Ga1 K2 O4 V1 [Pbca, no. 61] / r2SCAN+U (remark: the magnetic order is undecided) / largest local moment 1.46 μ_B / μ0M 0.19 T / energy gain of the FM state over the most stable alternative spin configuration 0.0 meV per magnetic atom
barium manganese arsenide (BaMn2As2) [I4/mmm, no. 139] / r2SCAN / largest local moment 3.94 μ_B / μ0M 0.00 T / energy gain of the FM state over the most stable alternative spin configuration -441 meV per magnetic atom; vs measured: ordered moment 3.88 μB (tetragonal ThCr2Si2-type, for Mn, 10 K, neutron powder diffraction)
N10 Sc9 Zn1 [R3m, no. 160] / r2SCAN (remark: the magnetic order is undecided) / largest local moment 0.43 μ_B / μ0M 0.03 T / abs((N_↑ − N_↓)/(N_↑ + N_↓)) at EF 60 %
Hf2 Si1 V3 [P6_3/mmc, no. 194] / r2SCAN / largest local moment 1.26 μ_B / μ0M 0.13 T / abs((N_↑ − N_↓)/(N_↑ + N_↓)) at EF 19 % / energy gain of the FM state over the most stable alternative spin configuration -31 meV per magnetic atom
Co1 Fe6 Ti1 [I4/mmm, no. 139] / r2SCAN / largest local moment 2.68 μ_B / μ0M 1.82 T / abs((N_↑ − N_↓)/(N_↑ + N_↓)) at EF 17 %
Co4 Hf1 Sc1 [F-43m, no. 216] / r2SCAN / largest local moment 1.41 μ_B / μ0M 0.59 T / abs((N_↑ − N_↓)/(N_↑ + N_↓)) at EF 34 % / energy gain of the FM state over the most stable alternative spin configuration 55 meV per magnetic atom
Gd1 Nb3 O6 [P6_322, no. 182] / r2SCAN (remark: the magnetic order is undecided) / largest local moment 6.86 μ_B / μ0M 0.63 T / energy gain of the FM state over the most stable alternative spin configuration 0.0 meV per magnetic atom
Ga3 Ni1 Ta5 [P6_3/mcm, no. 193] / r2SCAN (remark: the magnetic order is undecided) / largest local moment 0.29 μ_B / μ0M 0.00 T / abs((N_↑ − N_↓)/(N_↑ + N_↓)) at EF 0.00 % / energy gain of the FM state over the most stable alternative spin configuration -3 meV per magnetic atom